[r²SCAN] CoRuSi2 (R3): formation energy = -0.55 eV atom⁻¹
[r²SCAN] BeSeO4 (I-4): volume per atom = 12.9 Å³/atom
[r2SCANh] Li5Sc4TiIr4TlSn5 (I-4): volume per atom = 17.0 Å³/atom
[r²SCAN] K2Al4SnTe8 (P4): calculated band-gap energy = 1.83 eV
[r2SCAN+rVV10] Tl4RaSe7 (Pc), no spin: volume per atom = 31.5 Å³/atom
[r²SCAN] hexagonal MoSi2: formation energy = -0.44 eV atom⁻¹; vs observed: MoSi2 (I4/mmm): formation enthalpy -132 kJ/mol (298 K, Knudsen effusion)
[r²SCAN] YPtRh2O6 (Cmmm): shear modulus = 74 GPa, E = 200 GPa
[HSE06, on the structure from r2SCAN] Gd2Po4O11 (C2/c): HSE06 electronic dielectric constant = 5.58
[rev-vdW-DF2] SiN2S2O8F6 (C2/m): volumetric mass density = 2.35 g cm⁻³, energy relative to competing phases = 34 meV per atom
[HSE06] As2Te2Se (P21): calculated band-gap energy = 0.99 eV; vs observed: As2Te2Se (amorphous): optical gap 0.89 eV (optical absorption edge)
[r²SCAN] K3Na3Sc2In4O12 (P-3m1): volumetric mass density = 4.88 g cm⁻³, energy relative to competing phases = 10 meV per atom, cohesive energy per atom = 4.65 eV atom⁻¹
[strained cells' levels (r2SCAN, without spin-orbit coupling)] Ag2BeGeO4 (I-4): hole deformation potential = 3.0 eV
[strained cells' stresses (r2SCAN+rVV10)] AuS (P21/c), temperature: 600, bands: hse06, carriers: holes, doping: 19: longitudinal modulus M passed to AMSET = 60 GPa
[PBEsol] Ni3PdCd2Ga2 (P4/mmm): formation energy = -0.33 eV atom⁻¹
[r2SCAN+rVV10] Sc3SiSe2 (Immm): volume per atom = 20.3 Å³/atom
[PBEsol] BaCaN4 (C2/m): electrical resistivity of a square nanowire 8 nm wide at 300 K = 25.7 uOhm cm
[r2SCAN+U] Au4WO5 (I-4), (332)-oriented surface: γ_surf = 0.40 J m⁻²
[r2SCAN+rVV10] Li3InBi2 (I-42d), (112)-oriented surface (remark: may be polar): γ_surf = 0.47 J m⁻²
[r²SCAN] Ca2LaIr (Pnma): formation energy = -0.42 eV atom⁻¹
[optB86b-vdW] ThCl2 (P63/mmc): volumetric mass density = 6.23 g cm⁻³, energy relative to competing phases = 81 meV per atom
[r²SCAN] elpasolite-type K2LiFeF6: percentage of the positive CTE contribution offset by negative-Grüneisen modes at 300 K (r2SCAN) = 0.00 %
[r2SCAN, static, by perturbation theory] LiSbP2S6 (R3): static Kurtz–Perry effective NLO coefficient dKP = 19.03 pm/V, maximum co-polarised NLO coefficient d in the static limit = 27.34 pm/V
[r2SCAN+rVV10] NaSc3S4 (Cmmm): net magnetic moment μ = 0.00 Bohr magnetons per atom
[r2SCAN+rVV10] Ag2TeS (Cmc21): K0 = 50 GPa
[r²SCAN] ScTi2B2N2 (P-3m1): volumetric mass density = 4.74 g cm⁻³, energy relative to competing phases = 13 meV per atom, cohesive energy per atom = 6.70 eV atom⁻¹, DOS at the Fermi level = 0.22 per eV per atom
[r²SCAN] La3Cu4ScO8 (P63/mmc): formation energy = -2.48 eV atom⁻¹
[PBEsol] Ca5Tm10H4O10F16 (P-3m1): K0 = 107 GPa
[r²SCAN] TbNi2Al3 (P6/mmm): formation energy = -0.67 eV atom⁻¹
[r²SCAN] MoB2 (I41/amd): volumetric mass density = 7.51 g cm⁻³, energy relative to competing phases = 171 meV per atom, cohesive energy per atom = 6.28 eV atom⁻¹, DOS at the Fermi level = 0.40 per eV per atom; vs observed: MoB2 (phase not stated): density 7.78 g/cm³ (X-ray density from lattice constants), cohesive energy 446.1 kcal/mol, or 6.448 eV per atom (derived from formation enthalpy at 298 K)
[r²SCAN] FeCoSi4 (Cmce): largest atomic magnetic moment = 0.74 μB, Js = 0.15 T, abs(P(EF)) = 93 %, energy of the lowest non-ferromagnetic order relative to the ferromagnetic state = 46 meV per magnetic atom
[phonons alone in r2SCAN, at 300 K] ScNbB4 (P6/mmm): mean free path of conduction electrons at 300 K with the r2SCAN meta-GGA = 25.2 nm
[r²SCAN] ScAsO4 (Cmmm): ion-clamped dielectric constant (r²SCAN) = 4.36